{"compound": "Be6Al2O9", "space_group": "No. 8", "method": "r2SCAN+U", "cell volume per atom [Å3/atom]": 8.1}
{"compound": "Ni21Ga2B6", "space_group": "No. 225", "method": "r²SCAN", "cell volume per atom [Å3/atom]": 9.6}
{"compound": "SrGa2Ge4", "space_group": "No. 36", "method": "r²SCAN", "cell volume per atom [Å3/atom]": 22.3}
{"compound": "LuAuS2", "space_group": "No. 166", "method": "PBE", "cell volume per atom [Å3/atom]": 25.7}
{"compound": "Ca2TiSnO6", "space_group": "No. 146", "method": "r²SCAN", "cell volume per atom [Å3/atom]": 12.8}
{"compound": "BaSi2S5", "space_group": "No. 227", "method": "r²SCAN", "cell volume per atom [Å3/atom]": 25.4}
{"compound": "trirutile LiFe2F6", "space_group": "No. 136", "method": "r2SCAN+rVV10", "cell volume per atom [Å3/atom]": 10.8, "lab value": "LiFe2F6 (P42nm): volume = 11.34 Å³/atom (diffraction)"}
{"compound": "PtRuF8", "space_group": "No. 2", "method": "r²SCAN", "cell volume per atom [Å3/atom]": 12.6}
{"compound": "MnRhIr", "space_group": "No. 107", "method": "r²SCAN", "cell volume per atom [Å3/atom]": 13.6}
{"compound": "La2NiSb2", "space_group": "No. 194", "method": "r²SCAN", "cell volume per atom [Å3/atom]": 28.2}
{"compound": "TlSiTe2", "space_group": "No. 121", "method": "r²SCAN", "cell volume per atom [Å3/atom]": 37.6}
{"compound": "La2Mn2FeGe5", "space_group": "No. 99", "method": "r²SCAN", "cell volume per atom [Å3/atom]": 19.9}
{"compound": "PtBe2", "space_group": "No. 129", "method": "r²SCAN", "cell volume per atom [Å3/atom]": 10.4}
{"compound": "KNi2GeO6", "space_group": "No. 63", "method": "r2SCAN+rVV10", "cell volume per atom [Å3/atom]": 13.2}
{"compound": "ScCuSi", "space_group": "No. 129", "method": "PBE", "cell volume per atom [Å3/atom]": 16.1}
{"compound": "MnFeO4", "space_group": "No. 74", "method": "r2SCAN+U", "cell volume per atom [Å3/atom]": 10.8}
{"compound": "MoRhP", "space_group": "Pnma", "method": "r²SCAN", "cell volume per atom [Å3/atom]": 13.6}
{"compound": "Pd3Bi", "space_group": "No. 221", "method": "r²SCAN", "cell volume per atom [Å3/atom]": 17.3}
{"compound": "Ni5V2O10F2", "space_group": "No. 1", "method": "r2SCAN+rVV10", "cell volume per atom [Å3/atom]": 10.6}
{"compound": "zinc indium selenide (ZnIn2Se4)", "space_group": "No. 82", "method": "PBE", "cell volume per atom [Å3/atom]": 28.4, "lab value": "volume = 26.60 Å³/atom (diffraction)"}
{"compound": "HfTa2Ni2Si3", "space_group": "No. 63", "method": "PBE", "cell volume per atom [Å3/atom]": 14.4}
{"compound": "lead bismuth oxybromide (PbBiO2Br)", "space_group": "No. 123", "method": "r2SCAN+rVV10", "cell volume per atom [Å3/atom]": 20.2}
{"compound": "indium oxide hydroxide (InO(OH))", "space_group": "No. 31", "method": "r2SCAN+rVV10", "cell volume per atom [Å3/atom]": 9.9, "lab value": "volume = 9.80 Å³/atom (diffraction)"}
{"compound": "CoIr4Al5", "space_group": "No. 123", "method": "r²SCAN", "cell volume per atom [Å3/atom]": 13.0}
{"compound": "CaIr2P2", "space_group": "No. 154", "method": "r²SCAN", "cell volume per atom [Å3/atom]": 17.8, "lab value": "volume = 17.74 Å³/atom (diffraction)"}
{"compound": "Li7Bi2S2Br9", "space_group": "No. 139", "method": "r2SCAN+D4", "cell volume per atom [Å3/atom]": 24.0}
{"compound": "CaV2O5", "space_group": "No. 63", "method": "r²SCAN", "cell volume per atom [Å3/atom]": 14.4}
{"compound": "NaLaVO4", "space_group": "No. 129", "method": "r2SCANh", "cell volume per atom [Å3/atom]": 12.7}
{"compound": "Zr3Pd", "space_group": "I-42m", "method": "r²SCAN", "cell volume per atom [Å3/atom]": 21.0}
{"compound": "PdAuF5", "space_group": "No. 2", "method": "r²SCAN", "cell volume per atom [Å3/atom]": 15.1}
{"compound": "MgNi5P3", "space_group": "No. 63", "method": "r²SCAN", "cell volume per atom [Å3/atom]": 12.7}
{"compound": "Ba4HfTi3O12", "space_group": "Cm", "method": "r2SCANh", "cell volume per atom [Å3/atom]": 13.4}